Calculated properties

[r²SCAN+rVV10] PbSb2Te4 (space group R-3m): minimum site-exchange energy of two unlike atoms = 0.21 eV
[r²SCAN] Zr4MoZn3 (space group P4/mmm): G = 46 GPa, modulus of elasticity = 121 GPa
[r²SCAN] La12Ni6Ga (110) surface (space group Im-3), no spin (remark: perhaps lowered by a distortion): specific surface energy = 0.82 J/m2
[r²SCAN] Hf2Ni2Pd (space group I4/mmm): enthalpy of formation = -0.53 eV per atom
[r²SCAN] AgCdInS3 (space group Pna21): enthalpy of formation = -0.65 eV per atom
[r²SCAN] ZnPo (space group F-43m): density = 7.20 g/cm^3, formation energy ΔE_cp relative to the most competing phases = -308 meV/atom, cohesive energy = 2.14 eV per atom [observed: density 7.2 g/cm³ (sphalerite)]
[r²SCAN] Ta4Tc (space group I4/m): theoretical band gap E_g = 0.00 eV
[r²SCAN] BaSnTeO6 (10-11) surface (space group P312) (remark: may be polar): specific surface energy = 0.93 J/m2
[r²SCAN] Pb24ZrTi7O40 (110) surface (space group P1) (remark: perhaps lowered by a distortion): specific surface energy = 0.49 J/m2
[r²SCAN+U+rVV10] CuV(PO4)2 (space group P21/m): G = 45 GPa, modulus of elasticity = 111 GPa
[r²SCAN] zinc-blende InAs (space group F-43m), (100) surface: specific surface energy = 0.75 J/m2 [observed: InAs (F-43m): surface energy 0.43 J/m² (single crystal, (110) face, indentation)]
[r²SCAN] ordered Mg0.2Cd0.8Se (space group P3m1): bulk modulus K = 51 GPa
[r²SCAN+rVV10] Ti2MoPb (space group P4/mmm): magnetization M = 0.00 μB per atom
[r²SCAN, Reuss's bound at 300 K] BiBO3 (space group P21/c): Reuss bulk modulus K_R at 300 K (r2SCAN) = 56.4 GPa
[RPBE] AgSnSe2 (space group R-3m) (remark: on (10−14)): RPBE electric double-layer capacitance = 13.0 μF/cm², DFT-RPBE potential of zero charge (pzc) = -0.22 V
[r²SCAN+rVV10] BaCuSb2 (space group P4/nmm), (101) surface: E_vac − E_F = 4.30 eV
[r²SCAN+rVV10] wurtzite LiBr: G = 7 GPa, modulus of elasticity = 19 GPa [observed: LiBr (NaCl structure, Fm-3m): shear modulus 15.02 GPa (polycrystal, 298 K, Voigt-Reuss-Hill average of single-crystal constants, from single-crystal elastic constants), Young's modulus 37.67 GPa (polycrystal, 298 K, Voigt-Reuss-Hill average of single-crystal constants, from single-crystal elastic constants)]
[r²SCAN] Y2GaGe (space group P21/m): G = 59 GPa, modulus of elasticity = 141 GPa
[HSE06] Ba2P2S6 (space group P21/c): theoretical smallest valence-to-conduction band separation at the same k-point = 4.28 eV, theoretical E_gap with SO coupling = 4.28 eV [observed: band gap 4.3 eV (powder, 295 K, UV-vis diffuse reflectance)]
[r²SCAN] W2Mo3C (space group P4132), no spin: bulk modulus K = 296 GPa
[r²SCAN+U+rVV10] hexagonal GeSb2Te4 (space group R-3m): bulk modulus K = 34 GPa
[r²SCAN] LiCu3 (space group Cmmm): density = 7.06 g/cm^3, formation energy ΔE_cp relative to the most competing phases = 29 meV/atom, cohesive energy = 3.31 eV per atom, D(E_F) = 0.29 per eV per atom
[NEVPT2] CdSbO2F (space group P21/m): ligand-field excitation energy to the ⁴T_1(F) state of cobalt(II) = 0.856 eV, Co²⁺ ⁴A_2 → ⁴T_1(P) transition energy = 2.51 eV
[r²SCAN] Y2NiS (space group Cmcm): enthalpy of formation = -1.32 eV per atom
[r²SCAN] Cu3TaTe2S2 (space group Cmm2): G = 26 GPa, modulus of elasticity = 63 GPa
[r²SCAN] Bi2MgSnO6 (010) surface (space group P21/c): specific surface energy = 0.92 J/m2
[HSE06] Sr2InRuO6 (space group P21/c): theoretical band gap E_g = 2.63 eV
[HSE06] Li3Al2VO6 (space group C2/m): theoretical smallest valence-to-conduction band separation at the same k-point = 3.23 eV
[r²SCAN+rVV10] Ag2HgSnTeSe3 (space group Cm): G = 12 GPa, modulus of elasticity = 32 GPa
[r²SCAN] Pt2PdSi (space group Pnma): V/N = 14.7 Å^3/atom
[r²SCAN+rVV10] PdN6O14 (space group P21/c), (010) surface: specific surface energy = 0.18 J/m2
[HSE06] AgCd2InSe4 (space group I-42m): theoretical band gap E_g = 1.19 eV